Q: What does optB88-vdW give for CdZnSnO4 (space group Imma)?
A: The atomic volume is 13.3 Å3/atom.

Q: What does EAM (force field) give for Ag (space group C2/m)?
A: The atomic volume is 17.1 Å3/atom.
In the lab, Ag (Fm-3m) shows a volume of 17.05 Å³/atom (293 K, diffraction).

Task: estimate the PBEsol result for tetragonal SnP.
Answer: atomic volume 21.7 Å3/atom

Task: estimate the PET-OMAD-S (machine-learned potential) result for Hf3ZrO8 (space group I-42m).
Answer: atomic volume 10.9 Å3/atom

Task: estimate the LDA result for WZ InAs.
Answer: atomic volume 27.8 Å3/atom
When InAs (F-43m) is measured, the volume is 27.79 Å³/atom (diffraction).

Q: What does PET-MAD-S 1.6 (machine-learned potential) give for InAl2 (space group P-3m1)?
A: The atomic volume is 19.2 Å3/atom.

Task: estimate the PET-OMat-S (machine-learned potential) result for CeSi (space group Pnma).
Answer: atomic volume 23.3 Å3/atom
When it is measured, the volume is 24.42 Å³/atom (diffraction).

Task: estimate the LDA result for SnCN2H5Br3 (space group Amm2).
Answer: atomic volume 16.3 Å3/atom

Q: What does r²SCAN+D3(BJ) give for GeSe2 (space group C2/c)?
A: The atomic volume is 29.1 Å3/atom.

Q: What does PBEsol give for ordered CdTe0.75S0.25 (space group P-43m)?
A: The atomic volume is 31.3 Å3/atom.

Q: What does SevenNet-0 (machine-learned potential) give for rock-salt AgCl?
A: The atomic volume is 22.2 Å3/atom.
Measurements on it find a volume of 21.33 Å³/atom (diffraction).

Task: estimate the PET-OMat-S+D3(BJ) (machine-learned potential) result for Cd2MgSe3 (space group I-4m2).
Answer: atomic volume 27.7 Å3/atom